DFT results

With PET-OMat-S (machine-learned potential), we obtain for Ba2LaRuO6 (R-3) (under uniaxial strain of -2% in the [11-20] direction) (remark: not the ground state) a lowest optical phonon at the zone centre (negative if imaginary) of 54.65 cm⁻¹. Calculations on AgInSnS<sub>4</sub> (I-4, no. 82) with r²SCAN+SOC yield a volume of 25.5 Å³/atom. With PBEsol, we obtain for ZrSi<sub>5</sub>N<sub>8</sub> (F-43m, no. 216) a mean electron mass of 0.51 m_e. With r²SCAN, we obtain for InAl<sub>2</sub>Ga<sub>3</sub>N<sub>6</sub> (P1, no. 1) a mean distance from Al to its 4 nearest neighbours of 1.891 Å. In experiments on HfAl (Cmcm), the density is 9.07 g/cm³ (Bf type, powder, X-ray density from cell) and a = 3.253, b = 10.822, c = 4.28 Å (on the paper's own axes). With r²SCAN, we obtain for CrB-type HfAl (Cmcm, no. 63) a density of 9.091 g/cm³, a mean distance to the nearest neighbour of 2.745 Å, a lattice constant a of 3.237 Å, a lattice constant b of 10.83 Å, a lattice constant c of 4.284 Å and a mean distance from the Al site to its 9 nearest neighbours of 2.844 Å. Calculations on In<sub>2</sub>Ga<sub>3</sub>NAs<sub>4</sub> (R3m, no. 160) with PET-MAD-S 1.6 (machine-learned potential) yield a lowest optical phonon at the zone centre (negative if imaginary) of 36.47 cm⁻¹. With WC, we obtain for BeZnS2 (Pmc21) (remark: doubtful: it includes the strain energy of another functional's geometry) an energy relative to the I-42d structure of 12.53 meV/atom. With LDA, we obtain for CaZnSi<sub>2</sub> (R-3m, no. 166) a mean Fermi velocity of 7.008 10⁵ m/s. Calculations on Zr3RuZn2 (P4/mmm) with r²SCAN+rVV10 yield an energy of formation of -0.44 eV/atom. Measurements on CaSi2O5 (C2/c) find a volume of 10.00 Å³/atom (diffraction). Calculations on titanite-type CaSi<sub>2</sub>O<sub>5</sub> with MACE-MPA-0+D3(BJ) (machine-learned potential) yield a volume of 10.2 Å³/atom. With optB88-vdW, we obtain for V<sub>2</sub>Al<sub>3</sub> (P-1, no. 2) a calculated band gap of 0.00 eV. With HSE06, we obtain for MgAl<sub>3</sub>O (Pm-3m, no. 221) a lowest optical phonon at the zone centre (negative if imaginary) of -346.6 cm⁻¹. With r²SCAN, we obtain for In<sub>4</sub>Al<sub>3</sub>As<sub>2</sub>Bi<sub>5</sub> (R3m, no. 160) (remark: without LO-TO splitting) a top optical phonon of 339 cm-1. With PBEsol, we obtain for Pt<sub>4</sub>Pd<sub>3</sub>Al (I4/mmm, no. 139) a density of states within about 0.2 eV of the Fermi level of 1.099 states/eV per atom, a shear modulus (Hill average) of 74.43 GPa, a Young's modulus (Hill average) of 202.3 GPa, an elastic constant C11 of 303.3 GPa, an elastic constant C12 of 221.9 GPa and an elastic constant C13 of 199.6 GPa. Calculations on Ru7Cu (Fm-3m) with PBEsol yield a bulk modulus of 315 GPa. With HISS, we obtain for ZrCoNiSi<sub>2</sub> (I-4m2, no. 119) (+1% strain applied along the [001] axis) a calculated band gap of 0.00 eV.